| crystal | space group | system | theory | remark | result | expt. |
|---|---|---|---|---|---|---|
| AsIn$_2$N | P3m1 | +3% biaxial strain in the (10-10) plane | r2SCAN | doubtful | e-ph coupling constant 0.269; electronic mean free path at T = 300 K 11.12 nm | - |
| C$_5$HfSi$_2$Ta$_2$ | P3m1 | - | r2SCAN | - | lowest optical-branch frequency at the BZ center (negative for an imaginary mode) 46.95 cm-1 | - |
| MgSb2 | I4122 | - | HSE12s | - | theoretical energy gap 1.39 eV | - |
| BaO$_6$Ta$_2$ | P$\bar{3}$1m | - | LDA | - | harmonic mean of the directional hole effective masses 1.018 m_0; modulus of rigidity (Hill average) 41.04 GPa; E$_{VRH}$ 108.7 GPa; C$_{11}$ 236.8 GPa; C$_{12}$ 129.7 GPa | - |
| C$_2$O$_6$RbSc | R$\bar{3}$ | - | optB86b-vdW | - | cell volume per atom 13.3 A^3/atom | - |
| P$_2$PbTe$_4$ | R$\bar{3}$m | - | LDA | - | C$_{33}$ 72.21 GPa; C$_{44}$ 53.85 GPa; Poisson's ratio ν$_H$ in the Hill approximation 0.234; harmonic mean of the directional hole effective masses 0.205 m_0 | - |
| Li3NbSeTe3 | R3m | - | r2SCAN | - | harmonic mean of the directional hole effective masses 0.400 m_0 | - |
| CuC$_4$N$_2$H$_4$Cl$_2$ | C2/m | at 1.5 GPa | rVV10 | - | magnetization M 0.08 μ_B/atom | - |
| Ag$_2$CuMg | I4/mmm | +1.2% biaxial strain in the (110) plane | r2SCAN | - | unit-cell edge length a 4.061 Å; c-axis lattice parameter 7.850 Å; density 7.788 g/cc; mean nearest-neighbour (NN) spacing 2.824 Å; shortest bond length from Mg to its first coordination sphere 2.824 Å; longest center-to-vertex distance in the Mg coordination polyhedron 2.905 Å | - |
| La$_2$MgY | I$\bar{4}$m2 | - | PBEsol | - | enthalpy of formation 0.01 eV atom⁻¹ | - |
| CrB-type YSi | Cmcm | +3% biaxial strain in the (100) plane, other dimensions held | r2SCAN | - | lowest optical-branch frequency at the BZ center (negative for an imaginary mode) 142.8 cm-1 | - |
| Sc2Ga3N5 | Imm2 | - | PBEsol | - | theoretical energy gap 2.51 eV | - |
| Al$_2$CaO$_4$ | P2$_1$/m | - | vdW-DF | - | cell volume per atom 11.0 A^3/atom | Al2CaO4 (P21/c): volume 12.76 Å³/atom (diffraction) |
| RaTe | Fm-3m | - | r2SCAN | - | unit-cell edge length a 7.265 Å; density 6.126 g/cc; mean nearest-neighbour (NN) spacing 3.632 Å | - |
| Ge$_2$LaNi$_2$Ta | P$\bar{3}$m1 | - | LAK | - | enthalpy of formation -0.57 eV atom⁻¹ | - |
| AuAlS2 | I-42d | - | TASK | - | average electron effective mass 0.25 m_0 | - |